{"formula": "NaScAg₂Cl₆", "sg": "R3", "case": "ε_biax = +0.75% in the (0001) plane", "xc": "DFT (r2SCAN)", "average volume per atom [Å³/atom]": 24.1}
{"formula": "In₂Ga₃P₃S₃", "sg": "Pmm2", "xc": "MACE-MPA-0 (machine-learned potential)", "average volume per atom [Å³/atom]": 23.9}
{"formula": "ThCl₄", "sg": "I4₁/amd", "measured": "volume 26.98 Å³/atom (diffraction)", "xc": "r²SCAN+SOC", "average volume per atom [Å³/atom]": 27.7}
{"formula": "SiMoO₅", "sg": "C2/c", "xc": "DFT (PBEsol)", "average volume per atom [Å³/atom]": 12.8}
{"formula": "Sn₂Ge₅Si", "sg": "P3m1", "case": "uniaxial [0001] strain of +3%", "xc": "optPBE-vdW", "average volume per atom [Å³/atom]": 27.3}
{"formula": "HgAl₂Te₄", "sg": "P-42m", "xc": "PET-MAD-S 1.6 (machine-learned potential)", "average volume per atom [Å³/atom]": 32.8}
{"formula": "tetragonal beta-Bi₂O₃", "measured": "volume 16.91 Å³/atom (diffraction)", "xc": "SevenNet-l3i5 (machine-learned potential)", "average volume per atom [Å³/atom]": 18.5}
{"formula": "Ta2WZn", "sg": "P4/mmm", "xc": "r²SCAN+SOC", "average volume per atom [Å³/atom]": 16.4}
{"formula": "Ta2Hf3VC3", "sg": "P3m1", "xc": "DFT (PBEsol)", "average volume per atom [Å³/atom]": 14.2}
{"formula": "Na2HgSnSeS3", "sg": "P1", "xc": "DFT (r2SCAN)", "average volume per atom [Å³/atom]": 27.8}
{"formula": "Sc₃As₂Se", "sg": "Immm", "xc": "DFT (r2SCAN)", "average volume per atom [Å³/atom]": 20.5}
{"formula": "NbVMo₂", "sg": "Fm-3m", "xc": "MACE-MPA-0 (machine-learned potential)", "average volume per atom [Å³/atom]": 15.8}